{"formula": "Pt5Ni3Ge2Si6", "sg": "Pm", "xc": "PET-OMat-S (machine-learned potential)", "remark": "without LO-TO splitting", "highest optical phonon frequency at Γ [cm-1]": 407}
{"formula": "Au2In6Bi", "sg": "P-3m1", "xc": "SevenNet-0 (machine-learned potential)", "remark": "without LO-TO splitting", "highest optical phonon frequency at Γ [cm-1]": 101}
{"formula": "Zr3Ag", "sg": "Pm-3m", "case": "under biaxial strain of -1% in the (001) plane", "xc": "r²SCAN", "remark": "without LO-TO splitting", "highest optical phonon frequency at Γ [cm-1]": 192}
{"formula": "CoAgAl2", "sg": "P4/mmm", "case": "-2% biaxial strain in the (001) plane", "xc": "PET-OMat-S (machine-learned potential)", "remark": "without LO-TO splitting", "highest optical phonon frequency at Γ [cm-1]": 308}
{"formula": "EuSrTi2O6", "sg": "I-42m", "xc": "MACE-MPA-0 (machine-learned potential)", "remark": "without LO-TO splitting", "highest optical phonon frequency at Γ [cm-1]": 753}
{"formula": "Ge2Ga2Te5", "sg": "P-3m1", "xc": "rVV10", "remark": "without LO-TO splitting", "highest optical phonon frequency at Γ [cm-1]": 163}
{"formula": "tetragonal SrC2", "case": "uniaxial strain ∥ [001]: +3%, transverse dimensions constant", "xc": "PET-OMat-S (machine-learned potential)", "remark": "without LO-TO splitting", "highest optical phonon frequency at Γ [cm-1]": 1830, "experimental value": "unstrained SrC2 (I4/mmm): highest zone-centre phonon = 1852 cm⁻¹ (Raman)"}
{"formula": "RbSnBr3", "sg": "Pm-3m", "case": "at 2 GPa", "xc": "DFT-LDA", "remark": "without LO-TO splitting", "highest optical phonon frequency at Γ [cm-1]": 152}
{"formula": "Hf2Mo3N5", "sg": "R-3m", "xc": "PET-OMAD-S (machine-learned potential)", "remark": "without LO-TO splitting", "highest optical phonon frequency at Γ [cm-1]": 549}
{"formula": "Ba2TiSnO6", "sg": "Fm-3m", "case": "in the Ba2ZrSnO6 lattice", "xc": "SevenNet-l3i5 (machine-learned potential)", "remark": "without LO-TO splitting", "highest optical phonon frequency at Γ [cm-1]": 635}
{"formula": "InGa7Se7S", "sg": "P3m1", "xc": "PET-OMAD-S+D3(BJ) (machine-learned potential)", "remark": "without LO-TO splitting", "highest optical phonon frequency at Γ [cm-1]": 322}
{"formula": "rock-salt SrTe", "sg": "Fm-3m", "xc": "GGA-PBE", "remark": "without LO-TO splitting", "highest optical phonon frequency at Γ [cm-1]": 111}